Tl2MgO4 (thallium magnesium oxide) in Fd-3m, No. 227 by HSE => calculated bandgap 1.70 eV
Cs2NiI6 (cesium nickel iodide) in Fm-3m, No. 225 by HSE => calculated bandgap 0.44 eV
BaTaO2(OH)3 in P1, No. 1 by r²SCAN+rVV10 => calculated bandgap 4.19 eV
CaAl2F8 (calcium aluminum fluoride) in C222, No. 21 by HSE => calculated bandgap 9.01 eV
K3SbO4 in Pmn21, No. 31 by DD-r²SCANH with spin-orbit coupling => calculated bandgap 6.98 eV
K2BaSbH in P4/mbm by HSEsol => calculated bandgap 1.10 eV
BiIrSe (bismuth iridium selenide) in Pca21, No. 29 by HSE => calculated bandgap 1.12 eV
cubic thoria by HSE => calculated bandgap 6.11 eV; vs measured: band gap = 5.4 eV (fluorite (cubic), single crystal, spectroscopic ellipsometry)
mercuric telluride (HgTe) in F-43m, No. 216 by DFT-LDA => calculated bandgap 0.00 eV; vs measured: band gap = 0.0 eV (300 K)
sodium trifluoroberyllate (NaBeF3) in P21/c, No. 14 by HSE => calculated bandgap 9.66 eV
RuPSe in P21/c by GW (G0W0 from r²SCAN) => calculated bandgap 0.66 eV
NiFeSiO4 in Imma, No. 74 by r²SCAN+U => calculated bandgap 1.89 eV
cesium hexafluoroantimonate (CsSbF6) in P63mc, No. 186 by HSE => calculated bandgap 8.17 eV
Hf(TeO3)F2 in P-1 by HSE => calculated bandgap 5.48 eV
LiV4O8 (lithium vanadium oxide) in I-4m2, No. 119 by r²SCAN+U => calculated bandgap 0.34 eV
CsAuTeS2 in C2/c, No. 15 by HSE => calculated bandgap 2.12 eV
Cs2Te3 in Cmc21 by r²SCAN => calculated bandgap 0.80 eV
intermetallic CaAgBi in P63mc, No. 186 by r²SCAN => calculated bandgap 0.08 eV
HfSnO4 (hafnium tin oxide) in P2/c, No. 13 by an optimally tuned hybrid with spin-orbit coupling => calculated bandgap 5.96 eV
half-Heusler ErNiSb in F-43m by r²SCAN+rVV10 (remark: 4f levels left out) => calculated bandgap 0.38 eV
calcium hexafluoroplumbate (CaPbF6) in R-3, No. 148 by r²SCAN+rVV10 => calculated bandgap 3.39 eV
cesium lead tribromide (CsPbBr3) in P4/mbm, No. 127 by an optimally tuned hybrid with spin-orbit coupling => calculated bandgap 2.09 eV
Eu2BS3Br in Cc, No. 9 by r²SCAN+rVV10 => calculated bandgap 0.50 eV
MgZn2BeTe4 (magnesium zinc beryllium telluride) in I-42m, No. 121 by HSEsol => calculated bandgap 2.68 eV
Na2TiO3 (sodium titanium oxide) in Cmc21, No. 36 by HSE => calculated bandgap 5.78 eV
CuAuS4 (copper gold sulfide) in P21/m, No. 11 by r²SCAN+rVV10 => calculated bandgap 0.54 eV
LuPS in Pnma, No. 62 by HSE => calculated bandgap 0.00 eV
SrMg2As2 (strontium magnesium arsenide) in I4/mmm, No. 139 by r²SCAN => calculated bandgap 0.90 eV
Cu2SiSe3 in Cc by HSE06 with spin-orbit coupling => calculated bandgap 1.38 eV
strontium molybdate (SrMoO4) in F-43m, No. 216 by HSE => calculated bandgap 6.11 eV
BaScO2F in P4/mmm, No. 123 by r²SCAN => calculated bandgap 3.62 eV
thallium indium disulfide (TlInS2) in I-4m2, No. 119 by HSE => calculated bandgap 2.13 eV; vs measured: TlInS2 (layered, C2/c): band gap = 2.28 eV (fundamental absorption edge)